Calculated properties

In experiments on PbS (Fm-3m) at ambient pressure, the band gap is 0.41 eV (bulk). Calculations on galena (PbS) (at p = 3 GPa) with GW (G0W0@PBE) yield a calculated energy gap of 0.48 eV. With mBJ, we obtain for monoclinic SnGe4Si7 (Cm) (remark: doubtful) an electron band mass of 0.42 mₑ. When Ge2SSe (alloy, Pnma) at ambient pressure is measured, the smallest direct gap is 1.38 eV (polarised absorption and photoreflectance). Calculations on orthorhombic Ge2SSe (Amm2) (at p = 1 GPa) with PBE0@PBE yield a calculated min. direct gap of 1.810 eV. Calculations on a sheet of BaBi2Te4 with PBEsol yield an average in-plane Young's modulus of the sheet of 56.64 N/m and a directionally averaged hole effective mass (harmonic mean) of 0.538 mₑ.